{"compound": "L12 triiron aluminide", "system": "ferromagnetic order", "method": "DFT-PBEsol", "atomic volume [Å^3/atom]": 12}
{"compound": "PtPdNi2", "space_group": "C2/m", "system": "under uniaxial strain of +1% in the [100] direction", "method": "DFT-PBEsol", "atomic volume [Å^3/atom]": 13}
{"compound": "FeMn2Ni", "space_group": "P4/mmm", "method": "MACE-MPA-0 (machine-learned potential)", "atomic volume [Å^3/atom]": 11}
{"compound": "MgLu2O4", "space_group": "I4/mmm", "system": "at 6 GPa", "method": "DFT-PBE", "atomic volume [Å^3/atom]": 11}
{"compound": "ordered Mo0.5W0.5S2", "space_group": "P-6m2", "method": "optB88-vdW", "atomic volume [Å^3/atom]": 18}
{"compound": "HfPtSi", "space_group": "Pnma", "experimental value": "volume 15.91 Å³/atom (diffraction)", "method": "DFT-PBEsol", "atomic volume [Å^3/atom]": 16}
{"compound": "SrCa2F6", "space_group": "I4/mmm", "system": "biaxial ε_∥ = -1%, (001) plane", "method": "r2SCAN+D3(BJ)", "atomic volume [Å^3/atom]": 14}
{"compound": "ordered Cd0.875Zn0.125Se", "space_group": "P3m1", "method": "PET-OMat-S (machine-learned potential)", "atomic volume [Å^3/atom]": 29}
{"compound": "NiSO4", "space_group": "Cmcm", "experimental value": "volume 10.68 Å³/atom (diffraction)", "method": "PET-OMat-S (machine-learned potential)", "atomic volume [Å^3/atom]": 11}
{"compound": "TiWSi4", "space_group": "Amm2", "method": "SevenNet-0 (machine-learned potential)", "atomic volume [Å^3/atom]": 14}
{"compound": "TiTaNb5Ru7", "space_group": "Amm2", "system": "+2% uniaxial strain along [100]", "method": "DFT-PBE", "atomic volume [Å^3/atom]": 16}
{"compound": "TlTaS3", "space_group": "Pnma", "system": "under uniaxial strain of +1.5% in the [100] direction", "experimental value": "unstrained TlTaS3 (Pnma): volume 22.97 Å³/atom (diffraction)", "method": "PET-OMat-S (machine-learned potential)", "atomic volume [Å^3/atom]": 25}
{"compound": "Zr3NbN4", "space_group": "I4/mmm", "method": "MACE-MPA-0 (machine-learned potential)", "atomic volume [Å^3/atom]": 12}
{"compound": "WGeO4", "space_group": "Pnna", "system": "biaxial ε_∥ = -1%, (010) plane", "method": "DFT (r2SCAN)", "atomic volume [Å^3/atom]": 13}
{"compound": "Sb4Se3Te3", "space_group": "Pmn21", "system": "+0.5% biaxial strain in the (010) plane", "method": "PBE+D3(BJ)", "atomic volume [Å^3/atom]": 29}
{"compound": "alpha-cristobalite germanium(IV) oxide", "space_group": "P41212", "system": "biaxial ε_∥ = -2.4%, (001) plane", "experimental value": "unstrained GeO2 (P42/mnm): volume 9.22 Å³/atom (diffraction)", "method": "DFT (LDA)", "atomic volume [Å^3/atom]": 13}
{"compound": "PbSnO3", "space_group": "Amm2", "experimental value": "PbSnO3 (Fd-3m): volume 15.39 Å³/atom (diffraction)", "method": "DFT-PBE", "atomic volume [Å^3/atom]": 14}
{"compound": "ordered W0.5Mo0.5O3", "space_group": "P21", "method": "PET-MAD-S 1.6 (machine-learned potential)", "atomic volume [Å^3/atom]": 14}
{"compound": "PtAgCuAl", "space_group": "Pmmm", "system": "under uniaxial strain of -0.8% in the [010] direction", "method": "optB88-vdW", "atomic volume [Å^3/atom]": 15}
{"compound": "ScAlSb2", "space_group": "P4/mmm", "method": "SevenNet-l3i5 (machine-learned potential)", "atomic volume [Å^3/atom]": 25}
{"compound": "VTa", "space_group": "Cmmm", "method": "DFT-PBE", "atomic volume [Å^3/atom]": 16}
{"compound": "HfTi2VO8", "space_group": "Pmmm", "method": "DFT-PBE", "atomic volume [Å^3/atom]": 11}
{"compound": "MnFeNi2", "space_group": "Imm2", "method": "MEAM (force field)", "atomic volume [Å^3/atom]": 12}
{"compound": "ordered Mg0.125Hg0.875O", "space_group": "P3m1", "method": "DFT (r2SCAN)", "atomic volume [Å^3/atom]": 17}
{"compound": "NiAl6", "space_group": "Cmcm", "method": "MACE-MPA-0 (machine-learned potential)", "atomic volume [Å^3/atom]": 15}
{"compound": "Li4NbO4", "space_group": "I4/m", "method": "PET-OMAD-S (machine-learned potential)", "atomic volume [Å^3/atom]": 11}
{"compound": "KScSn2O6", "space_group": "Amm2", "method": "DFT (LDA)", "atomic volume [Å^3/atom]": 13}
{"compound": "ordered W0.25Mo0.75N", "space_group": "P-3m1", "system": "under uniaxial strain of -2% in the [1-100] direction", "method": "DFT (LDA)", "atomic volume [Å^3/atom]": 10}
{"compound": "CaSbBr", "space_group": "Fmmm", "method": "DFT-PBE", "atomic volume [Å^3/atom]": 30}
{"compound": "Mn3Co2Ni7", "space_group": "P2/m", "system": "biaxial ε_∥ = -0.8%, (001) plane", "method": "DFT-PBEsol", "atomic volume [Å^3/atom]": 11}
{"compound": "ordered HgS0.75Te0.25", "space_group": "I-42m", "system": "ordered, space group Fmm2", "method": "DFT (LDA)", "atomic volume [Å^3/atom]": 27}
{"compound": "delta-tungsten mononitride", "experimental value": "volume 10.23 Å³/atom (diffraction)", "method": "DFT-PBE", "atomic volume [Å^3/atom]": 10}